First-principles data

formula & symmetry & system & measured & method & V/N [A^3/atom] \\
\hline
YNiGa2 & Cmcm & - & volume 17.18 Å³/atom (diffraction) & DFT (r2SCAN) & 17.1 \\
Cu3Nb4S8 & P2/m, no. 10 & - & - & r²SCAN+rVV10 & 16.1 \\
ZnAlPSe & Pmc2_1, no. 26 & - & - & DFT (r2SCAN) & 21.9 \\
Ti2MoZn & Fm-3m, no. 225 & - & - & DFT (PBEsol) & 15.1 \\
SnBr2F2 & I4/mmm, no. 139 & - & - & r²SCAN+rVV10 & 25.7 \\
BaWO3Br2 & Imm2, no. 44 & - & - & r²SCAN+rVV10 & 20.9 \\
Hf2SiO6 & P-1, no. 2 & spin polarization neglected & - & DFT (PBE) & 11.1 \\
LaMgB8 & Pmmm & - & - & DFT (PBE) & 10.3 \\
V2O5 & C2/m, no. 12 & - & V2O5 (Pmmn): volume 12.65 Å³/atom (diffraction) & r²SCAN+rVV10 & 12.5 \\
VMnB4 & P6mm, no. 183 & - & - & DFT (r2SCAN) & 7.8 \\
Li2CoO2 & P-4m2, no. 115 & - & - & DFT (r2SCAN) & 9.4 \\
LiEuBrCl2 & Pnma & - & - & DFT (r2SCAN) & 24.0 \\
Eu3PI3 & P2_1/m, no. 11 & - & - & r²SCAN+rVV10 & 35.7 \\
MgMn3As2 & P4/nmm, no. 129 & - & - & DFT (r2SCAN) & 16.6 \\
CsMnFeAs2 & P4_2/mmc, no. 131 & - & - & DFT (r2SCAN) & 25.6 \\
D4-ordered AgSbTe2 & - & - & AgSbTe2 (P4/mmm): volume 27.91 Å³/atom (293 K, diffraction) & r²SCAN+rVV10 & 27.8 \\